Calculated properties

compound, space group, case, method, remark, atomic volume [Å3/atom], measured
orthorhombic tin(II) selenide, Pnma, -1.6% strain applied along the [100] axis, rVV10, -, 28.6, unstrained SnSe (Fm-3m): volume 27.27 Å³/atom (diffraction)
HfGe2TiO8, Imm2, -, r²SCAN, -, 10.4, -
ZnCdSn3O8, Cm, -, HSE, -, 13.0, -
ZnSnCl6, R-3, -, GGA-PBEsol, -, 22.7, -
aluminium antimonide (AlSb), P63/mmc, biaxially strained by +1% in the (0001) plane, MACE-MPA-0 (machine-learned potential), -, 23.8, unstrained AlSb (F-43m): volume 28.86 Å³/atom (diffraction)
RbGaSbH, P3m1, -, r²SCAN, -, 26.4, -
IrPt, I41/amd, -, rev-vdW-DF2, -, 14.9, -
scandium mononitride (ScN), P42/mnm, -, r²SCAN, -, 14.8, ScN (Fm-3m): volume 10.94 Å³/atom (diffraction)
InGaP2, Cmmm, at 3 GPa, PBEsol+D3, -, 22.9, -
Rb2CaCl2I2, I4/mmm, biaxially strained by +1% in the (001) plane, r²SCAN, -, 39.0, -
Zn2Cd3Te5, I-4m2, -, GGA-PBEsol, -, 31.6, -
Ti5WAu2, P-4m2, -, r²SCAN, -, 16.2, -
Na2PbGeTe2Se2, Fmm2, -, PET-MAD-S 1.6 (machine-learned potential), doubtful: it relaxed to a cell whose proportions differ from the given one's by over 8%, 29.0, -
CaSnTe2, P1, -, r²SCAN, -, 32.7, -
La2RhAu, Amm2, -, BEEF-vdW, -, 26.7, -
CaSc2Au3, P4/mmm, -, HSE, -, 20.9, -